DFT results

According to HSE06, ordered CdSe0.2S0.8 [R3m, No. 160] has a computed minimum vertical gap between the valence and conduction bands of 1.71 eV.
Experimentally, BaZn2As2 (tetragonal ThCr2Si2-type (beta), I4/mmm) has a band gap of 0.23 eV (ceramic, four-probe dc conductivity). According to QSGW with the vertex, α-BaZn2As2 has a quasiparticle band gap from QSGW including vertex corrections of 1.09 eV and a smallest direct gap in vertex-corrected quasiparticle self-consistent GW of 1.09 eV.